Simulation summary

AlIn3As3Sb (R3m, no. 160)
functional: PET-MAD-S 1.6 (machine-learned potential)
E_f: -0.3 eV atom⁻¹

Cd2Be2STe3 (Pmm2, no. 25)
functional: HSE06
E_f: -0.5 eV atom⁻¹

Zn4AuZr (P6/mmm, no. 191)
functional: r2SCAN
E_f: -0.3 eV atom⁻¹

TiNi2Sn (Fm-3m)
functional: HSE06
E_f: -0.5 eV atom⁻¹
lab value: formation enthalpy -187 kJ/mol, or -0.485 eV/atom (298 K, direct reaction calorimetry)

InK4IBr4 (I4/m, no. 87)
functional: PET-MAD-S 1.6+D3(BJ) (machine-learned potential)
E_f: -1.8 eV atom⁻¹

Sr3ZnO (Pm-3m)
functional: r2SCAN-L
E_f: -1.2 eV atom⁻¹

GaIr2TiLa (I-4m2, no. 119)
functional: r2SCAN+SOC
E_f: -0.9 eV atom⁻¹

CuRhHf2 (P4/mmm, no. 123)
functional: HSE06
remark: doubtful: it includes the strain energy of another functional's geometry
E_f: -0.5 eV atom⁻¹

Bi2Sr2S5 (C2/m, no. 12)
functional: PBEsol
E_f: -1.1 eV atom⁻¹

LaRh3Ga2 (P6/mmm)
functional: r2SCAN+SOC
E_f: -0.9 eV atom⁻¹

MoTi3CN (Amm2)
functional: r2SCAN
E_f: -0.9 eV atom⁻¹

YTi2TaO8 (I-4m2)
functional: PBEsol
E_f: -3.1 eV atom⁻¹

BeSnSeTe (P63mc, no. 186)
functional: r2SCAN+rVV10
E_f: -0.4 eV atom⁻¹

Zn3Mg2SSe4 (R3m, no. 160)
functional: OFR2
E_f: -1.0 eV atom⁻¹

Al2CuTi3 (P2/m, no. 10)
functional: HSE06
remark: doubtful: it includes the strain energy of another functional's geometry
E_f: -0.3 eV atom⁻¹

Al2Te2BrI (Cm, no. 8)
functional: PBEsol+D3(BJ)
remark: doubtful: it includes the strain energy of another functional's geometry
E_f: -0.7 eV atom⁻¹